DFT results

Calculations on monoclinic Si<sub>8</sub>C<sub>7</sub>Ge (Pm) (+0.75% axial strain in the [001] direction) with DFT (PBE) yield a cell volume per atom of 12 Å^3/atom.
With MACE-MPA-0+D3(BJ) (machine-learned potential), we obtain for AlBN2 (P-6m2) a cell volume per atom of 11 Å^3/atom.
Calculations on rutile MnO<sub>2</sub> (under biaxial strain of +1.2% in the (001) plane) with MACE-MPA-0 (machine-learned potential) yield a cell volume per atom of 10 Å^3/atom. In experiments on unstrained MnO2 (P42/mnm), the volume is 9.30 Å³/atom (diffraction).
With optB88-vdW, we obtain for tetragonal TiPbO<sub>3</sub> (P4mm) (under biaxial strain of +1% in the (110) plane) a cell volume per atom of 13 Å^3/atom. In experiments on unstrained TiPbO3 (P4mm), the volume is 12.68 Å³/atom (298 K, diffraction).